DFT results

compound, space group, functional, remark, heat of formation [eV atom⁻¹], lab value
LiAgN2O4, Cm, PBE+D3(BJ), -, -0.6, -
InGaAlAs3, Imm2, DFT-LDA, doubtful: it includes the strain energy of another functional's geometry, -0.3, -
ordered HfS1.5Se0.5, "P3m1, #156", rev-vdW-DF2, -, -1.6, -
La3AlO6, "R-3, #148", SCAN, doubtful: it includes the strain energy of another functional's geometry, -3.6, -
ordered Hf0.25Zr0.75S2, "Amm2, #38", DFT (r2SCAN), -, -1.6, -
LiBiF4, "R-3m, #166", PET-MAD-S 1.6+D3(BJ) (machine-learned potential), -, -2.7, -
HfZr2O6, "P-3m1, #164", DFT (PBE), doubtful: it includes the strain energy of another functional's geometry, -3.4, -
FePtNi2, "F-43m, #216", SevenNet-0 (machine-learned potential), -, -0.1, -
cubic VC, -, DFT (PBEsol), -, -0.5, "formation enthalpy = -105.1 kJ/mol (B1, 298 K)"
Fe2Co3Cu3, "P4mm, #99", PBE+D2, doubtful: it includes the strain energy of another functional's geometry, 0.1, -
Zn3S2Se, "P6_3mc, #186", PET-OMat-S (machine-learned potential), -, -0.8, -
PbGeSe3, "P3m1, #156", r2SCAN+rVV10, doubtful: it relaxed to a cell whose proportions differ from the given one's by over 8%, -0.3, -
W4NS, I-4m2, DFT (PBEsol), -, 0.3, -
TaMo3C4, "Cmmm, #65", PET-OMAD-S (machine-learned potential), -, -0.1, -
BaSn, Cmcm, DFT (PBEsol), -, -0.7, -
TiVO4, "Pnc2, #30", DFT (r2SCAN), -, -3.0, -
RuCuAl4, "P4/mmm, #123", DFT (PBEsol), -, -0.3, -
SnSi7C4Ge4, P3m1, PET-OMAD-S (machine-learned potential), -, 0.2, -
Ti2IrCu, "P4/mmm, #123", DFT (r2SCAN), doubtful: it includes the strain energy of another functional's geometry, -0.5, -
Ga2AlSb3, "P6_3mc, #186", DFT (PBE), -, -0.1, -
α-MnAs, P63/mmc, DFT-LDA, doubtful: it includes the strain energy of another functional's geometry, -0.2, formation enthalpy = -59.9 kJ/mol (powder)
Nb2NiSn2, "Cmce, #64", DFT (PBE), -, -0.1, -
ordered Si0.5Ge0.5ZrO4, "P-4m2, #115", DFT (PBEsol), -, -2.6, -
Ta2NbN3, "Pmc2_1, #26", DFT (PBE), -, -1.2, -